Q: What does DFT-r2SCAN give for orthorhombic CoO<sub>3</sub>Y?
A: The net magnetic moment μ is 0.00 Bohr magnetons per atom.

Task: estimate the DFT-PBE result for Zr2NP [R-3m, No. 166].
Answer: average DOS within approximately ±0.2 eV of the Fermi level 0.277 states/eV per atom and avg. Fermi velocity v<sub>F</sub> 3.877 10⁵ m/s

Q: What does DFT-PBE give for Ge<sub>3</sub>Ni<sub>2</sub>Pd<sub>2</sub>Si [#6] ((001)-plane biaxial strain: +3.6%, cell clamped out of plane)?
A: The average DOS within approximately ±0.2 eV of the Fermi level is 0.337 states/eV per atom, the energy relative to the unstrained structure is 31.80 meV atom⁻¹ and the average in-plane normal stress (+ tensile, − compressive) is 8.762 GPa.

Q: What does DFT-PBEsol give for NiAs-type CrTe [P63/mmc] (-2.4% biaxial strain in the (11-20) plane)?
A: The volume per atom is 20.1 Å³ per atom.
As measured, unstrained CrTe (P63/mmc) has a volume of 21.31 Å³/atom (diffraction).

Q: What does DFT-PBEsol give for CO<sub>2</sub> [#227]?
A: The volume per atom is 10.5 Å³ per atom.
When CO2 (Pa-3) is measured, the volume is 14.82 Å³/atom (150 K, diffraction).

Task: estimate the PET-OMat-S (machine-learned potential) result for MoNb [#65] (+3% (100) biaxial strain).
Answer: energy relative to the unstrained structure 31.65 meV atom⁻¹ and average in-plane normal stress (+ tensile, − compressive) 9.783 GPa

Q: What does SevenNet-l3i5 (machine-learned potential) give for PtCu2Al2 [R3m] (remark: without LO-TO splitting)?
A: The highest-frequency Γ mode without LO–TO splitting is 423 1/cm.

Task: estimate the DFT (LDA) result for CuGaS<sub>6</sub>Ti<sub>2</sub> [#123] (remark: doubtful: it includes the strain energy of another functional's geometry).
Answer: E<sub>form</sub> -0.46 eV/atom